Calculated properties

MACE-MPA-0 (machine-learned potential) predicts that Na3AuO [Pm-3m] has an E_f of -0.9 eV/atom.
DFT (PBEsol) gives monoclinic Ag2Te2Se [C2/m, No. 12] (under +2.4% shear between [100] and [010]) a lowest ω_opt(Γ) (< 0 if imaginary) of 45.36 cm^-1.
HSE06 hybrid DFT predicts that orthorhombic AuAgBaSe2 [Cmme, No. 67] has a theoretical direct band gap of 1.572 eV.
vdW-DF3-opt2 predicts that rhombohedral Ti3N [R-3c, No. 167] has an E_f of -1.1 eV/atom.
MS0 gives tetragonal AgIrSr2C [P4/mmm, No. 123] a density of states N(E) averaged over approximately EF ± 0.2 eV of 0.351 states/eV per atom.
DFT (PBEsol) gives orthorhombic AlIn3SbAs3 [Amm2, No. 38] a θD from elastic constants of 243.5 K.
r2SCANh predicts that monoclinic Mg3CaH4As4 [P2, No. 3] has a theoretical bandgap energy of 1.9 eV.
DD-r2SCANH gives rhombohedral In4ZnMgO8 [R3m, No. 160] a theoretical bandgap energy of 3.9 eV.
r2SCAN meta-GGA predicts that MnReGa2Si2 [Imma] has a mean bond length at the Mn site for 14-fold coordination of 2.741 Å.
r2SCAN+SOC predicts that rhombohedral SnPbAgNaCl6 [R3, No. 146] has an atomic volume of 28 A^3/atom.
r2SCAN meta-GGA predicts that tetragonal Cu4Ca4Sb3As [I4mm, No. 107] has a crystal density of 5.352 g cm⁻³, a mean distance to the closest neighbouring atom of 2.760 Å, a unit cell dimension a of 6.208 Å, a c-axis length of 13.76 Å, a mean bond length at the As site for 4-fold coordination of 2.533 Å and a mean bond length at the Sb site for 4-fold coordination of 2.754 Å.
r2SCAN meta-GGA gives tetragonal Ru3Nb2Y [P4/mmm, No. 123] an atomic volume of 17 A^3/atom.
PET-MAD-S 1.6 (machine-learned potential) gives L12 TiAl3 [Pm-3m] a lowest ω_opt(Γ) (< 0 if imaginary) of 275.6 cm^-1.
PET-OMat-S (machine-learned potential) predicts that tetragonal Pt2MgSi [I4/mmm, No. 139] has a lowest ω_opt(Γ) (< 0 if imaginary) of -29.95 cm^-1.
r2SCAN meta-GGA gives orthorhombic SnWNbP [Imm2, No. 44] an E_f of -0.2 eV/atom.
DFT-LDA predicts that TiCrRu4Ir2 [Cmmm] (remark: doubtful: it includes the strain energy of another functional's geometry) has an energy of mixing ΔE_mix (reference states: TiCrIr6 and TiCrRu6, both in space group P4/mmm) of -35.63 meV per atom.
DFT-LDA predicts that orthorhombic fluorine [Cmce, No. 64] (at a pressure of 2 GPa) has a lowest ω_opt(Γ) (< 0 if imaginary) of 59.63 cm^-1.
HSE06 hybrid DFT gives orthorhombic MgCu2SiS2Te2 [Fmm2, No. 42] a crystal density of 4.493 g cm⁻³, a mean distance to the closest neighbouring atom of 2.342 Å, a unit cell dimension a of 8.128 Å, a cell length b of 8.238 Å, a c-axis length of 11.01 Å and a mean bond length at the S site for 4-fold coordination of 2.354 Å.
DFT (PBEsol) gives tetragonal CuPd2Fe [P4/mmm, No. 123] (under uniaxial strain of +1.5% in the [001] direction) an atomic volume of 13 A^3/atom.
DFT (PBEsol) predicts that tetragonal BiMgK [P4/nmm, No. 129] (at a pressure of 4 GPa) (remark: without LO-TO splitting) has a top zone-centre optical mode of 276 cm^-1.
r2SCAN+D3(BJ)-ATM predicts that monoclinic AgCuY2Se4 [Cm, No. 8] has a hole conductivity effective mass (directional harmonic mean) of 0.521 mₑ.
HSE06 hybrid DFT gives Mg2GeO4 [Fd-3m] a theoretical direct band gap of 5.235 eV. Experiment gives Mg2GeO4 (spinel, Fd-3m) an optical gap of 5.1 eV (film, spectroscopic ellipsometry).
BEEF-vdW gives rhombohedral CuIr [R-3m, No. 166] (remark: without LO-TO splitting) a top zone-centre optical mode of 243 cm^-1.
HSE06 hybrid DFT predicts that monoclinic scandium(III) selenide [C2/m, No. 12] has a theoretical direct band gap of 1.774 eV. In the lab, Sc2Se3 (Fddd) shows a band gap of 2.13 eV.
PET-OMat-S (machine-learned potential) gives orthorhombic Co2MoTa3 [Fmm2, No. 42] (remark: without LO-TO splitting) a top zone-centre optical mode of 316 cm^-1.
DFT-LDA predicts that cubic InFe2Mn [Fm-3m, No. 225] (remark: not the ground state) has a density of states N(E) averaged over approximately EF ± 0.2 eV of 0.646 states/eV per atom, a mean carrier speed at the Fermi energy of 1.632 10⁵ m/s, a spin polarisation in the vicinity of the Fermi level of 76.95 % and a max. atomic spin moment ms of 2.509 μ_B.
r2SCAN+D4 predicts that alpha-boron [R-3m, No. 166] (biaxially strained by +1.2% in the (0001) plane) has an atomic volume of 7 A^3/atom. In experiments on unstrained B (R-3m), the volume is 7.32 Å³/atom (diffraction).
r2SCAN meta-GGA gives monoclinic Cs2SiS3 [C2/m, No. 12] (under uniaxial strain of -2.25% in the [010] direction) a unit cell dimension a of 13.86 Å, a cell length b of 7.049 Å, a c-axis length of 10.07 Å, a crystal density of 3.242 g cm⁻³, a mean distance to the closest neighbouring atom of 2.575 Å and a shortest bond length from Cs to its first coordination sphere of 3.483 Å.
HSE06 hybrid DFT gives orthorhombic Tl3H2F [Immm, No. 71] (at a pressure of 1.5 GPa) a lowest ω_opt(Γ) (< 0 if imaginary) of -1083 cm^-1.
r2SCAN meta-GGA gives cubic CuNi4Y [F-43m, No. 216] (remark: without LO-TO splitting) a top zone-centre optical mode of 340 cm^-1.
DFT (PBEsol) gives monoclinic SrAg2I4 [C2/m, No. 12] an E_f of -1.0 eV/atom.
HSE12 predicts that orthorhombic AlCuTi2 [Pmmm, No. 47] has a theoretical bandgap energy of 0.0 eV.